LuScCu4O8 (I-4) was studied in vdW-DF2, where its D(E) averaged from about 0.4 eV below to about 0.4 eV above EF equals 0.483 states/eV per atom and its maximum site-projected spin moment equals 0.001 μ_B.
Experimentally, RuTe2 (Pa-3) at ambient pressure has a highest zone-centre phonon of 247 cm⁻¹ (single crystal, 80 K, far-infrared reflectance peak). Within r²SCAN, RuTe2 (Pa-3) (at 1 GPa) (remark: without LO-TO splitting) is found to have a highest phonon wavenumber at q = 0 (without LO–TO splitting) of 232 1/cm.
When GaS (P63/mmc) is measured, the electron mobility is 12 cm²/(V s) (Hall mobility), the hole mobility is 80 cm²/(V s) (295 K) and the hole mobility is 80 cm²/(V s). GaS (R3m) was studied in PBEsol on HSE06 bands + SOC, where its isotropically averaged electron mobility μe at 300 K equals 92.50 cm²/(V s), its basal-plane electron mobility at 300 K equals 96.65 cm²/(V s), its c-axis electron mobility μn (300 K) equals 84.20 cm²/(V s), its directionally averaged hole mobility at 300 K equals 66.66 cm²/(V s), its basal-plane hole mobility at 300 K equals 20.93 cm²/(V s) and its hole drift mobility μp (∥ c, T = 300 K) equals 158.1 cm²/(V s).
Within r²SCAN, Au3Cu (Pm-3m) (+3.6% shear strain between [110] and [001]) is found to have a softest optical mode frequency at q = 0 (negative if unstable) of 73.69 1/cm.